Calculated properties

Measurements on unstrained Al4CO4 (Cmc21) find a volume of 12.46 Å³/atom (diffraction). When aluminium tetraoxycarbide (space group No. 36) (ε_[100] = +1%, uniaxial) is calculated with r2SCAN, the cell volume per atom is 12.4 Å3/atom.

When TiMnIrPd (space group P42/mmc) is calculated with PET-OMat-S (machine-learned potential), the cell volume per atom is 14.5 Å3/atom.